Calculated properties

formula	symmetry	functional	result	measured
Ta10Ga6N	P-31m	r²SCAN	reflectance (450 nm) 51 %; reflectance (550 nm) 56 %; reflectance (633 nm) 53 %; reflectance (650 nm) 52 %	-
BaIr<sub>2</sub>Zn	R-3m, no. 166	r²SCAN	resistivity times mean free path along worst axis 215 ×10⁻¹⁶ Ω m²	-
C<sub>7</sub>H<sub>5</sub>O<sub>2</sub>Cl	P2<sub>1</sub>, no. 4	r²SCAN+rVV10	volume 10.3 Å³/atom	volume 11.10 Å³/atom (298 K, diffraction)
PdCu<sub>6</sub>Ge	P-6m2, no. 187	r²SCAN	elastic constant (C11) 229 GPa; elastic constant (C12) 134 GPa; elastic constant (C13) 110 GPa; elastic constant (C33) 257 GPa; elastic constant (C44) 38.8 GPa	-